Calculated properties

The (0001) surface of hcp Rh in P63/mmc (4.3 Å film) was studied in PBEsol, where its electronic density of states near the Fermi level (within about 0.2 eV) equals 1.895 states/eV per atom. Within HSE06, trigonal YLaO3 in #156 is found to have a calculated largest spacing between adjacent energy levels near the Fermi level of 5.550 eV and a calculated energy of the lowest unoccupied state relative to the highest occupied state of 5.550 eV. the zinc-blende GaN (1 1 0) surface (8.0 Å film) was studied in PBE0@PBE, where its electron affinity equals 3.73 eV. As measured, GaN (P63mc) has an electron affinity of 4.1 eV (n-type). rhombohedral AlLiPI in #160 was studied in PBE, where its V/N equals 28.1 Å³ per atom. A neutral In_P center in tetragonal In3PAs2 in #119 (under -1.5% of biaxial strain in the (001) plane, 30-atom cell, from the pure elements) was studied in PBE (remark: doubtful: it includes the strain energy of another functional's geometry), where its energy of formation equals 2.42 eV. Within PBEsol, the rhombohedral CoLiOSe (11-20) surface in #160 (4.7 Å film) is found to have an electron affinity of 4.32 eV. orthorhombic TiHfB2 in #31 was studied in PBEsol (remark: without LO-TO splitting), where its highest phonon wavenumber at q = 0 (without LO–TO splitting) equals 725 cm^-1. the orthorhombic NbAlO4 (0 1 0) surface in #30 (11.5 Å film) was studied in PBE (remark: doubtful: it includes the strain energy of another functional's geometry), where its surface energy γ equals 1.70 J m⁻². B2 RuTi was studied in WC, where its electronic density of states near the Fermi level (within about 0.4 eV) equals 0.301 states/eV per atom. monoclinic PdAsP in #9 was studied in PET-OMat-S (machine-learned potential), where its GH equals 43.45 GPa, its Young's modulus (Voigt–Reuss–Hill average) equals 112.4 GPa, its highest zone-center phonon frequency of the computed cell equals 377.0 cm^-1, its alloy formation enthalpy from the C2/c parent compounds PdAs2 and PdP2 equals 23.92 meV atom⁻¹, its ν_VRH equals 0.294 and its aggregate compressional wave velocity VP equals 4.894 km s⁻¹. Within PBEsol, MnFeNi6 in Fm-3m is found to have an a of 7.001 angstrom, a density of 8.962 g/cm3, a mean nearest-neighbour distance of 2.475 angstrom and an average distance d_avg from Ni to the 12 nearest atoms of 2.475 angstrom. hexagonal CuMgCaS3 in #189 was studied in PET-OMat-S (machine-learned potential), where its V/N equals 21.0 Å³ per atom. Within PBEsol, a (001) surface slab of CsCl (about 14 Å thick, with Tl for the outermost Cs) is found to have a mean nearest-neighbour distance of 3.109 angstrom, a thickness d from the bottommost to the topmost atom of 9.796 angstrom and a substituent–host nearest-neighbor distance in the film of 3.007 angstrom. Within LDA, monoclinic VTiNb2O8 in #8 is found to have an average distance d_avg from Nb to the 6 nearest atoms of 1.994 angstrom. trigonal TiSiC2 in #156 was studied in MACE-MPA-0 (machine-learned potential), where its V/N equals 11.9 Å³ per atom. A neutral Vac_O center (next to 2 Ge and 1 Sn) in orthorhombic Ge2SnSiO8 in #71 (36-atom cell) was studied in HSE06@PBE, where its calculated largest spacing between adjacent energy levels near the Fermi level equals 3.028 eV and its calculated energy of the lowest unoccupied state relative to the highest occupied state equals 3.028 eV. A Hg_B center in trigonal GaB2Al3N6 in #157 (16.7% Hg) was studied in PBEsol, where its a equals 5.200 angstrom, its unit cell dimension c equals 4.857 angstrom, its mean dopant–neighbour distance over the 4 closest atoms equals 2.180 angstrom and its ΔV_atom/V_atom equals 6.189 %. Within PBE, rhombohedral HfMg2SiO6 in #146 is found to have a calculated largest spacing between adjacent energy levels near the Fermi level of 4.797 eV and a calculated energy of the lowest unoccupied state relative to the highest occupied state of 4.797 eV. the trigonal Mg3SSeTe (11-20) surface in #156 (4.2 Å film) was studied in r2SCAN (remark: doubtful: it includes the strain energy of another functional's geometry), where its surface energy γ equals 0.39 J m⁻². Within PBEsol, Al substituting for Ga (site 2 of 4) in InGa2N3 in P3m1 (1 in 12) is found to have an a of 3.288 angstrom, a unit cell dimension c of 16.20 angstrom, a mean dopant–neighbour distance over the 4 closest atoms of 1.932 angstrom and a ΔV_atom/V_atom of -0.416 %. rhombohedral In5As2Sb3 in #160 was studied in PET-OMat-S (machine-learned potential), where its elastic modulus C44 equals 16.04 GPa, its ν_VRH equals 0.297, its empirically estimated Vickers hardness equals 2.831 GPa, its aggregate compressional wave velocity VP equals 3.478 km s⁻¹, its polycrystalline shear wave velocity equals 1.870 km s⁻¹ and its ΘD (elastic) equals 192.4 K. rhombohedral PbCdLa3Ca3 in #166 was studied in PBEsol, where its electronic density of states near the Fermi level (within about 0.4 eV) equals 1.048 states/eV per atom, its GH equals 18.85 GPa, its Young's modulus (Voigt–Reuss–Hill average) equals 47.47 GPa, its elastic modulus C11 equals 58.83 GPa, its elastic modulus C12 equals 22.70 GPa and its elastic modulus C13 equals 16.33 GPa. monoclinic InAlGa3AsSb4 in #8 was studied in PET-OMat-S (machine-learned potential), where its incompressibility equals 45 GPa. tetragonal Sr2AsH in #123 was studied in PBEsol, where its a equals 5.026 angstrom, its unit cell dimension c equals 4.044 angstrom, its density equals 4.082 g/cm3, its mean nearest-neighbour distance equals 2.691 angstrom and its average distance d_avg from Sr to the 2 nearest atoms equals 2.513 angstrom. Within r2SCAN, the body-centered cubic Nb (1 1 0) surface (18.7 Å film) is found to have an electronic density of states near the Fermi level (within about 0.2 eV) of 1.351 states/eV per atom. Within PBE, the (001) surface of Pd2GeSi in P21/m (18.9 Å film) is found to have a mean nearest-neighbour distance of 2.469 angstrom, a slab thickness d between the centres of the outermost atoms of 17.92 angstrom and a smallest interatomic separation of 2.414 angstrom. An atomically thin sheet of rhombohedral Sn3SSe5 in #146 (2 layers) was studied in LDA, where its calculated VBM–CBM gap equals 0.62 eV. As measured, bulk Sn3SSe5 (alloy, P-3m1) has an optical gap of 1.41 eV (300 K, piezoreflectance). the orthorhombic AlBN2 (0 1 0) surface in #26 (10.0 Å film) was studied in PBE, where its IP equals 5.23 eV. Within PET-OMAD-S (machine-learned potential), Si7C4Ge3 in Imm2 is found to have an incompressibility of 133 GPa. Within PET-OMat-S (machine-learned potential), the (11-20) surface of SrGeMoO6 in P312 (7.7 Å film) is found to have a surface energy γ of 0.72 J m⁻². A sheet of 10H-PbI2 in P3m1 (2 layers) was studied in PBEsol, where its IP equals 6.35 eV. Within PBE, the orthorhombic CoB (1 0 0) surface in #62 (10.3 Å film) is found to have a surface energy γ of 3.03 J m⁻².